Calculated properties

[DFT (r2SCAN)] hexagonal InGaO3 [P63/mmc], +3.38% shear strain between [11-20] and [0001]: theoretical band gap = 2.12 eV [measured: unstrained InGaO3 (β-Ga2O3 type, C2/m): band gap 3.3 eV (approximate)]
[DFT (r2SCAN)] HfCo2NiGe2 [P-4m2], on the lattice of HfPd2NiGe2: net moment = 0.44 μB per atom
[DFT-PBEsol] PbFCl-type lanthanum fluorosulfide, +1% biaxial strain in the (001) plane: lattice constant a = 4.045 Å, lattice constant c = 6.831 Å, density = 5.645 g/cm³, mean distance to the nearest neighbour = 2.668 Å, shortest distance from La to its first shell of neighbours = 2.562 Å, longest distance from La to its first shell of neighbours = 2.562 Å [measured: unstrained LaSF (P4/nmm): a = 4.042 Å (powder X-ray diffraction); unstrained LaSF (tetragonal PbFCl type, P4/nmm): density 5.581 g/cm³ (X-ray density)]
[DFT (r2SCAN)] CdTl₄P₄Se [R3m, No. 160]: lattice constant a = 4.282 Å, lattice constant c = 52.69 Å, density = 6.743 g/cm³, mean distance to the nearest neighbour = 2.601 Å, shortest distance from Cd to its first shell of neighbours = 2.530 Å, longest distance from Cd to its first shell of neighbours = 2.681 Å
[DFT (r2SCAN)] chromium phosphide [Cmcm, No. 63]: density of states within about 0.2 eV of the Fermi level = 0.869 states/eV per atom, mean Fermi velocity = 2.606 10⁵ m/s
[SOGGA11] Sr₂ZnPBi [Cmc2₁, No. 36], at 2 GPa: volume = 29.5 Å³ per atom
[DFT-PBEsol] Au₃Ge [Pmmn, No. 59] (remark: doubtful): refractive index at 589 nm = 2.839
[hybrid DFT (HSE06)] K₂ZrPoO₆ [Fm3̄m, No. 225]: theoretical band gap = 2.29 eV